DFT-PBEsol run on Au4BiIn (space group #146), -1.5% uniaxial strain along [0001] finished: unit-cell edge length a = 5.596 Å, unit cell dimension c = 13.36 Å, crystallographic density D_x = 15.29 g/cm3, mean distance to the closest neighbouring atom = 2.850 Å, shortest In nearest-neighbour distance = 3.015 Å, distance from In to its farthest first-shell neighbor = 3.572 Å
DFT-PBEsol run on CuBrCl, sheet finished: unit-cell edge length a = 3.906 Å, b = 6.132 Å, mean distance to the closest neighbouring atom = 2.296 Å, vertical distance between the top and bottom atoms = 3.013 Å
DFT-PBE run on cubic AsB (space group #216) finished: unit-cell edge length a = 4.817 Å, crystallographic density D_x = 5.096 g/cm3, mean distance to the closest neighbouring atom = 2.086 Å [experiment: a = 4.777 Å (cubic, 298 K), density = 5.22 g/cm³ (zincblende, 300 K)]
DFT-PBE run on HgLiP (space group #216) finished: unit-cell edge length a = 6.160 Å, crystallographic density D_x = 6.778 g/cm3, mean distance to the closest neighbouring atom = 2.667 Å, shortest Hg nearest-neighbour distance = 2.667 Å, distance from Hg to its farthest first-shell neighbor = 2.667 Å
DFT-PBE run on GeO6Si2 (space group #5), -3% uniaxial strain along [100] finished: unit-cell edge length a = 8.538 Å, b = 5.024 Å, unit cell dimension c = 5.623 Å, crystallographic density D_x = 3.096 g/cm3, mean distance to the closest neighbouring atom = 1.655 Å, shortest O nearest-neighbour distance = 1.638 Å
DFT (LDA) run on pyrargyrite Ag3S3Sb (space group #161), -1.2% biaxial strain in the (0001) plane finished: unit-cell edge length a = 10.31 Å, unit cell dimension c = 9.280 Å, crystallographic density D_x = 6.310 g/cm3, mean distance to the closest neighbouring atom = 2.401 Å, shortest Ag nearest-neighbour distance = 2.383 Å, distance from Ag to its farthest first-shell neighbor = 2.634 Å [experiment: unstrained Ag3S3Sb (pyrargyrite, R3c): a = 11.06, c = 8.73 Å, density = 5.85 g/cm³ (pure mineral)]
DFT-PBE run on CoPdPbBi (space group Amm2) finished: unit-cell edge length a = 4.381 Å, b = 3.597 Å, unit cell dimension c = 10.44 Å
DFT-PBEsol run on Mo2CoS4 (space group C2/m), +1.5% biaxial strain in the (001) plane finished: unit-cell edge length a = 12.34 Å, b = 3.207 Å, unit cell dimension c = 5.800 Å, crystallographic density D_x = 6.062 g/cm3, mean distance to the closest neighbouring atom = 2.305 Å, shortest S nearest-neighbour distance = 2.257 Å [experiment: Mo2CoS4 (C2/m): a = 13.091, b = 3.277, c = 5.897 Å (diffraction, on the paper's own axes)]
DFT-PBE run on rhombohedral BaO3Ti, at 3 GPa finished: unit-cell edge length a = 5.698 Å, unit cell dimension c = 7.016 Å, crystallographic density D_x = 5.888 g/cm3, mean distance to the closest neighbouring atom = 2.063 Å, shortest Ba nearest-neighbour distance = 2.787 Å, distance from Ba to its farthest first-shell neighbor = 2.934 Å [experiment: BaO3Ti (P4mm) at ambient pressure: density = 6.02 g/cm³ (300 K); BaO3Ti (R3m) at ambient pressure: a = 5.655, c = 6.953 Å (diffraction)]
DFT-PBE run on MnN2Sn (space group #12) finished: unit-cell edge length a = 5.543 Å, b = 3.234 Å, unit cell dimension c = 5.614 Å, crystallographic density D_x = 7.033 g/cm3, mean distance to the closest neighbouring atom = 2.257 Å, angle β between the conventional lattice vectors a and c = 108.9 degrees
DFT-PBEsol run on GeSn (space group #186), +1.2% uniaxial strain along [0001] finished: unit-cell edge length a = 4.303 Å, unit cell dimension c = 7.172 Å, crystallographic density D_x = 5.526 g/cm3, mean distance to the closest neighbouring atom = 2.647 Å, shortest Sn nearest-neighbour distance = 2.647 Å, distance from Sn to its farthest first-shell neighbor = 2.673 Å
DFT-PBEsol run on CeNiAs (space group P63/mmc) finished: unit-cell edge length a = 4.042 Å, unit cell dimension c = 7.857 Å, crystallographic density D_x = 8.177 g/cm3, mean distance to the closest neighbouring atom = 2.573 Å
DFT-PBE run on chalcopyrite CuGaSe2 finished: unit-cell edge length a = 5.672 Å, unit cell dimension c = 11.26 Å, crystallographic density D_x = 5.339 g/cm3, mean distance to the closest neighbouring atom = 2.440 Å [experiment: a = 5.618 Å, density = 5.56 g/cm³ (chalcopyrite)]
DFT-PBEsol run on C2SiW (space group #186) finished: unit-cell edge length a = 3.087 Å, unit cell dimension c = 11.20 Å, crystallographic density D_x = 8.479 g/cm3, mean distance to the closest neighbouring atom = 1.928 Å
DFT-PBEsol run on Al3O6Sc (space group #146) finished: unit-cell edge length a = 4.921 Å, unit cell dimension c = 13.22 Å, crystallographic density D_x = 3.986 g/cm3, mean distance to the closest neighbouring atom = 1.888 Å
DFT-PBEsol run on corundum V2O3 (space group R-3c) finished: unit-cell edge length a = 4.781 Å, unit cell dimension c = 14.24 Å, crystallographic density D_x = 5.296 g/cm3, mean distance to the closest neighbouring atom = 1.949 Å, shortest V nearest-neighbour distance = 1.949 Å, distance from V to its farthest first-shell neighbor = 2.015 Å [experiment: a = 4.933, c = 13.94 Å (α-Al2O3 type), density = 5.0216 g/cm³ (karelianite, X-ray density)]